DFT results

We ran GGA-PBEsol on MnPtAs [F-43m] and found that its mean atomic volume is 17 Å³ per atom.

When ordered TaMoSe3.5Te0.5 [P3m1] is calculated with PBE+D3(BJ), the elastic stiffness c33 is 64.81 GPa, the elastic stiffness c44 is 13.96 GPa and the Poisson's ratio from the Hill-averaged bulk and shear moduli is 0.249.

In experiments on BaZrO3 (Pm-3m), the formation enthalpy is -1779 kJ/mol (cubic perovskite, powder, 298.15 K, bomb calorimetry). When cubic perovskite BaZrO3 is calculated with r²SCAN, the formation energy is -3.6 eV per atom.

As measured, unstrained RbScO2 (P63/mmc) has a volume of 14.63 Å³/atom (diffraction). When RbScO2 [P6_3/mmc] ((0001)-plane biaxial strain: -4.5%) is calculated with r²SCAN, the mean atomic volume is 14 Å³ per atom.

When NaBiSe2 [R-3m] is calculated with revPBE+D3(BJ), the mean atomic volume is 26 Å³ per atom.

Experimentally, unstrained PbTiO3 (P4mm) has a volume of 12.68 Å³/atom (298 K, diffraction). When tetragonal perovskite PbTiO3 ((100)-plane biaxial strain: +1.5%) is calculated with PBEsol+U, the mean atomic volume is 13 Å³ per atom.

We ran MACE-MPA-0 (machine-learned potential) on Mg3S2Se [Cm] and found that its formation energy is -1.4 eV per atom.

When WMo2VS8 [P3m1] (+3% strain applied along the [11-20] axis) is calculated with PBE+D3(BJ), the cell parameter a is 3.155 angstrom, the unit-cell parameter c is 23.80 angstrom, the crystal density is 5.429 g/cm^3, the average nearest-neighbor distance is 2.380 angstrom, the shortest bond length from V to its first coordination sphere is 2.342 angstrom and the distance from vanadium to the furthest atom in its first coordination sphere is 2.366 angstrom.